First-principles data

compound, space group, system, method, volume [Å³ per atom], measured
tetragonal Sn₂SbTaO₆, "P4/mmm, No. 123", at 8 GPa, PBEsol, 13.4, -
rhombohedral Cs₂SnCl₃I₃, "R3m, No. 160", -, PBE, 43.0, -
cubic RbO₄Cl, "F-43m, No. 216", -, LDA, 16.5, volume = 18.65 Å³/atom (diffraction)
trigonal Sn₅SiGe₆, "P31m, No. 157", -, PBE, 28.7, -
Ag2GeO2, C2/c, -, PBEsol, 15.0, -
Ta3Al5, Pmmm, +2% biaxial strain in the (001) plane, PW91, 16.7, -
monoclinic ordered Mg₀.₈₇₅Zn₀.₁₂₅O, "P2/m, No. 10", at 3 GPa, PBE, 9.5, -
monoclinic Y₂ScGaAlN₅, "Cm, No. 8", -1.5% uniaxial strain along [100], PBEsol, 11.6, -
monoclinic TiTaNi₂Si₄, "P2/m, No. 10", -, PET-OMat-S (machine-learned potential), 13.7, -
hexagonal MnHI, "P6₃/mmc, No. 194", -, PBE, 25.9, -
GaAlNAs, Pmm2, -, PET-MAD-S 1.6 (machine-learned potential), 16.1, -
tetragonal InAuSe, "P4/mmm, No. 123", -, PBE, 28.9, -
Pb2ZrTiO6, Pmm2, -1.5% biaxial strain in the (001) plane, PBEsol, 13.6, -
SbGa2AlN4, P-42m, -, PBEsol, 12.8, -
MgZn2Se3, P3m1, -, LDA, 22.9, -
tetragonal Nb₃RuCN₂, "I4mm, No. 107", at 2 GPa, PBEsol, 11.5, -
cubic Sr₂MgWO₆, -, +2.4% biaxial strain in the (001) plane, r2SCAN, 12.8, -
hexagonal InN, "P-6m2, No. 187", -, PBEsol, 13.0, InN (P63mc): volume = 15.39 Å³/atom (diffraction)
rhombohedral Bi₂S₃, "R-3m, No. 166", -, r²SCAN+D4, 26.3, Bi2S3 (Pnma): volume = 25.11 Å³/atom (diffraction)
alpha-quartz SiO2, P3221, -, PET-MAD-S 1.6 (machine-learned potential), 12.6, volume = 12.58 Å³/atom (diffraction)
w-AlN, -, +3.6% biaxial strain in the (0001) plane, rev-vdW-DF2, 11.1, unstrained AlN (P63mc): volume = 10.43 Å³/atom (diffraction)
orthorhombic FeCoNi, "Amm2, No. 38", -3% biaxial strain in the (001) plane, PBEsol, 10.3, -
trigonal MgCdZnTe₃, "P3m1, No. 156", -, r2SCAN, 32.5, -
Zn2GeSiN4, P21, -, PET-MAD-S 1.6 (machine-learned potential), 10.8, -